Simulation summary

## InAlO3 in R3c, +1.5% biaxial strain in the (0001) plane
DFT (r2SCAN) results
CBM effective mass: 0.29 m0

## Fe2Lu in Fd-3m
DFT (r2SCAN) results
average DOS within approximately ±0.2 eV of the Fermi level: 0.812 states/eV per atom
spin polarization near the Fermi level: -44.58 %
largest local spin magnetic moment μ_spin: 2.264 Bohr magnetons
experimental value: ordered moment 1.69 μB (polycrystal, for Fe, 4.2 K, 57Fe spin-echo NMR)

## HfZr2SiO8 in Cmmm
optB88-vdW results
hole effective mass mh* harmonically averaged over directions: 2.207 m0

## cubic strontium titanate in Pm-3m
DFT (r2SCAN) results
atomic volume: 12.0 A^3/atom
experimental value: volume 11.91 Å³/atom (diffraction)